Crystal	Space group	System	Functional	Remark	Result	lab value
MgAg2SiTe4	I-42m	-2% biaxial strain in the (100) plane	DFT-r2SCAN	-	computed band gap 0.94 eV	-
BeIn2SnAs2P2	#5	under 3 GPa pressure	PET-OMat-S (machine-learned potential)	-	volume 23.4 Å³ per atom	-
CaHfNb2B8	Immm	-	DFT (LDA)	doubtful: it includes the strain energy of another functional's geometry	energy of formation -0.77 eV per atom	-
BaSb2Al2O7	#155	-	TPSSh	-	computed smallest direct gap 4.420 eV	-
antiperovskite Ca3NBi	Pm-3m	-	PET-OMAD-S (machine-learned potential)	-	longitudinal speed of sound in a polycrystal 5.034 km/s; transverse speed of sound in a polycrystal 3.198 km/s; elastic Debye temperature 369.6 K	-
TlHBr	Immm	-	DFT-PBEsol	-	energy of formation -0.57 eV per atom	-
SrMgPtGe2	I-4m2	+1.5% biaxial strain in the (001) plane	PET-MAD-S 1.6 (machine-learned potential)	-	energy relative to the unstrained cell 3.039 meV/atom; mean in-plane stress, positive in tension 1.540 GPa	-
Ba2HFI2	#115	uniaxial [110] strain of -0.8%	GLLB-SC	-	computed smallest direct gap 6.263 eV	-
Ag2ZnCl4	#82	-	HISS+SOC	-	computed band gap 4.51 eV	-
HfTe	#187	-	rev-vdW-DF2	-	density of states within about 0.2 eV of the Fermi level 0.130 states/eV per atom	-
KLu2TaO6	#12	-	DFT-PBEsol	-	static permittivity 16.6	-
Sn2Si2CGe3	Pmm2	-	DFT-HSE06	-	energy of formation 0.39 eV per atom	-
hcp ruthenium metal	#194	uniaxial [1-100] strain of +1%	PET-MAD-S 1.6 (machine-learned potential)	without LO-TO splitting	top optical phonon 226 cm⁻¹	-
Na2ZnSnTe4	#82	-	MACE-MPA-0 (machine-learned potential)	-	elastic constant C44 9.69 GPa; Poisson's ratio (Hill average) 0.356; longitudinal speed of sound in a polycrystal 2.345 km/s; transverse speed of sound in a polycrystal 1.110 km/s; elastic Debye temperature 111.8 K	-
YScInGaN4	Pm	-	DFT-PBEsol	-	bulk modulus 136 GPa	-
ErCoAg	#74	-	PET-OMat-S (machine-learned potential)	-	bulk modulus 90 GPa	-
L12 Pt3Cd	-	(001) biaxial strain, ε = +0.8%	DFT-HSE06	-	density of states within about 0.2 eV of the Fermi level 0.729 states/eV per atom; mean Fermi velocity 5.356 10⁵ m/s; energy relative to the unstrained cell 1.183 meV/atom; mean in-plane stress, positive in tension 1.253 GPa	-
BaZnMgTe3	#63	-	DD-PBE0	-	computed smallest direct gap 0.997 eV	-
nickel carbodiimide	#187	-	PET-OMat-S (machine-learned potential)	-	volume 9.8 Å³ per atom	NiCN2 (P63/mmc): volume 9.98 Å³/atom (293 K, diffraction)
ZnGa2GeN4	#121	(001) biaxial strain, ε = +4.5%	DFT-PBEsol	doubtful: two programs disagree under PBEsol	lattice thermal conductivity along the c axis at 300 K 56.93 W/(m K)	-
calcite-type gallium borate	-	uniaxial [0001] strain of +0.8%	HSE06@PBE	-	computed band gap 5.98 eV	-
LaAg2Zn	R-3m	-	MACE-MPA-0 (machine-learned potential)	-	bulk modulus 65 GPa	-
SrMgSb	#139	-	PBEsol+D3	-	volume 28.1 Å³ per atom	-
NaPbSeCl	#160	-	DD-r²SCANH	-	computed band gap 3.13 eV	-